Simulation summary

Formula	Symmetry	System	Method	Remark	Result	lab value
Zr3Zn3N	Fd-3m	point defect O_N, substitution level 1/4	DFT-LDA	doubtful: the average over energy may be far from the value at the Fermi level itself, and can even change the other way	N(E) within ~0.4 eV of E_F 0.685 states/eV per atom	-
HfTa2Te6	C2/m	-	r2SCAN+D3(BJ)	-	E_f -0.57 eV/atom	-
FeCoNi3	I4mm	(110) slab, slab thickness = 5.2 Å	DFT (PBEsol)	-	calculated energy gap 0.00 eV	-
MgMnCu2S4	I-42m	-	r2SCAN+rVV10	doubtful: it includes the strain energy of another functional's geometry	E_f -0.85 eV/atom	-
Tl5Br4I	C2/m	(100) slab, slab thickness = 13.5 Å	HSE06 hybrid DFT	-	mean nearest-neighbor separation 3.186 Å; z_max − z_min of the slab's atomic positions 12.20 Å; shortest interatomic contact 3.061 Å	-
Ti2Pt2S3Se5	Pm	-	mBEEF	-	N(E) within ~0.4 eV of E_F 0.184 states/eV per atom	-
NbCo6Al5	Cmmm	neutral point defect Nb_Al (site 3 of 3), 36-site supercell	r2SCAN meta-GGA	-	N(E) within ~0.4 eV of E_F 0.385 states/eV per atom; spin polarization near E_F 52.82 %; net spin magnetization integrated over the cell 8.998 μB; largest local spin magnetic moment μ_spin 0.758 μB	-
rutile GeO2	P42/mnm	point defect F_O, doped with 25% fluorine	DFT (PBEsol)	-	calculated E_gap (HOMO-LUMO) 0.000 eV	-
HgZn3Te4	R3m	point defect Al_Zn (site 3 of 3), doped with 8.33% aluminum	r2SCAN meta-GGA	-	cell length a 4.410 Å; c lattice constant 43.58 Å; average distance from the impurity site to the 4 nearest atoms 2.678 Å; relative change in volume per atom 1.237 %	-
Y2CuNi3Ge4	P-4m2	Pb substituting for Ge (site 2 of 3), 1 in 12	r2SCAN meta-GGA	-	substitution energy 1.73 eV	-
TaGeSb	P4/nmm	(100) slab, slab thickness = 7.4 Å	DFT-LDA	-	calculated energy gap 0.00 eV	-
Hf3TiP4	P3m1	(11-20) slab, slab thickness = 7.2 Å	r2SCAN meta-GGA	-	N(E) within ~0.2 eV of E_F 0.560 states/eV per atom	-
Ca2MgPt7P3	I-4m2	neutral point defect V_Ca, 26-site supercell	HISS	-	N(E) within ~0.4 eV of E_F 0.258 states/eV per atom	-
AsSeCl	P63mc	-	DFT-LDA	-	directionally averaged hole effective mass (harmonic mean) 0.702 m₀; isotropic shear modulus μ (Hill approximation) 19.87 GPa; Hill Young's modulus E_H 49.96 GPa; stiffness matrix element C11 90.32 GPa; stiffness matrix element C12 29.06 GPa	-
Sc3Zn7Ga2	C2/m	(100) slab, slab thickness = 12.7 Å	HSEsol	-	N(E) within ~0.2 eV of E_F 0.478 states/eV per atom	-
Sr2AgAl	P21/m	-	PET-OMat-S (machine-learned potential)	doubtful: it relaxed to a cell whose proportions differ from the given one's by over 8%; without LO-TO splitting	highest optical phonon frequency at Γ 221 cm⁻¹	-
Sr2NiGe	R3m	point defect Zn_Ge, substitution level 1/7	r2SCAN meta-GGA	-	cell length a 4.225 Å; c lattice constant 24.53 Å; average distance from the impurity site to the 3 nearest atoms 2.498 Å; relative change in volume per atom -0.372 %	-
LaRhNiSnSb	P4/nmm	-	r2SCAN+rVV10	doubtful: it includes the strain energy of another functional's geometry	E_f -0.83 eV/atom	-
scheelite LaNbO4	-	point defect Hf_Nb, substitution level 1/8	optB88-vdW	-	calculated largest energy gap near the Fermi level 4.024 eV; calculated E_gap (HOMO-LUMO) 0.000 eV	undoped LaNbO4 (monoclinic fergusonite, C2/c): band gap 4.35 eV (powder, UV-vis diffuse reflectance)
TiTaCo3Cu	R3m	neutral Ti-on-Ta antisite, 24-atom cell, from the pure elements	HSE06 hybrid DFT	doubtful: it includes the strain energy of another functional's geometry	E_f -0.11 eV	-
MgPd6Ga8	R-3	(0001) slab, slab thickness = 10.3 Å	DFT (PBEsol)	doubtful	N(E) within ~0.2 eV of E_F 0.310 states/eV per atom	-
MnCo2Si	P4/mmm	neutral point defect V_Mn, 32-site supercell	r2SCAN meta-GGA	doubtful: the average over energy may be far from the value at the Fermi level itself, and can even change the other way	spin polarization near E_F 39.23 %	-
LaPtPdIn	P-6m2	(11-20) slab, slab thickness = 4.6 Å	optB88-vdW	-	work function φ 3.62 eV	-
CsMg2Zn2As3	P-4m2	neutral point defect V_Mg, 32-site supercell	r2SCAN+D3(BJ)-ATM	-	calculated largest energy gap near the Fermi level 1.272 eV; calculated E_gap (HOMO-LUMO) 0.000 eV	-
Ba2MgAu4Ge3	C222	-	DFT (PBEsol)	-	N(E) within ~0.4 eV of E_F 0.442 states/eV per atom	-
Cs3CoH6	Fm-3m	neutral Cs vacancy (6-fold site), 30-atom cell	r2SCAN meta-GGA	-	largest local spin magnetic moment μ_spin 0.624 μB	-
Fr3OI	P63/mmc	(10-10) surface, 21.1 Å film	HSE06 hybrid DFT	doubtful: it includes the strain energy of another functional's geometry	surface energy per unit area 0.07 J/m2	-
IrRuPt8Ni2Si8	Pm	-	DFT (PBEsol)	-	N(E) within ~0.4 eV of E_F 0.412 states/eV per atom; highest zone-center phonon frequency of the computed cell 409.6 cm⁻¹; formation energy referenced to the Amm2 phases of RuPt4NiSi4 and IrPt4NiSi4 -0.816 meV per atom	-
Ti7NbN8	R-3m	point defect Bi_Ti (site 1 of 4), doped with 14.3% bismuth	LAK	-	N(E) within ~0.4 eV of E_F 0.355 states/eV per atom	-
Mg6Ir2Rh	-	(0001)-oriented slab, ~8 Å thick, indexed on the ordered crystal's axes	DFT (PBEsol)	-	work function φ 3.26 eV	-
Hf3Si2	P4/mbm	(100) slab, slab thickness = 17.4 Å	DFT-LDA	-	work function φ 4.07 eV	-
CdHgOSe	Pca21	(100) slab, slab thickness = 16.7 Å	r2SCAN meta-GGA	-	surface energy per unit area 0.39 J/m2	-